First-principles data

Formula & Space group & experiment & Method & Remark & Formation energy [eV/atom] \\
\hline
rhombohedral BaCaS$_2$ & R-3m & - & PBEsol+D3 & - & -2.36 \\
orthorhombic Ga$_4$PAsSb$_2$ & Pmm2 & - & LDA & doubtful: it includes the strain energy of another functional's geometry & -0.20 \\
CaCdCu4 & F-43m & - & vdW-DF2 & doubtful: it includes the strain energy of another functional's geometry & -0.17 \\
tetragonal SrCo$_2$Sn$_2$ & I4/mmm & - & r2SCAN & - & -0.10 \\
monoclinic Cs$_2$SrSn$_2$SeS$_3$ & Cm & - & SCAN & doubtful: it includes the strain energy of another functional's geometry & -1.26 \\
Na2Ga2TeSe3 & C2 & - & SevenNet-0 (machine-learned potential) & - & -0.79 \\
monoclinic Ti$_4$NO & P2/m & - & MACE-MPA-0 (machine-learned potential) & - & -1.60 \\
cubic Cu$_3$SbSe$_4$ & P-43m & Cu3SbSe4 (I-42m): formation enthalpy = -178.6 kJ/mol (powder, 298 K, EMF) & PBEsol & - & -0.16 \\
cubic MgHf$_2$Ir & Fm-3m & - & optB88-vdW & - & -0.30 \\
cubic Ti$_2$TaGe & Fm-3m & - & RPA@r2SCAN & - & -0.25 \\
hexagonal LaPdGa & P-6m2 & - & PBEsol & - & -0.81 \\
BaMgCu2P2 & P-3m1 & - & r2SCAN & - & -0.70 \\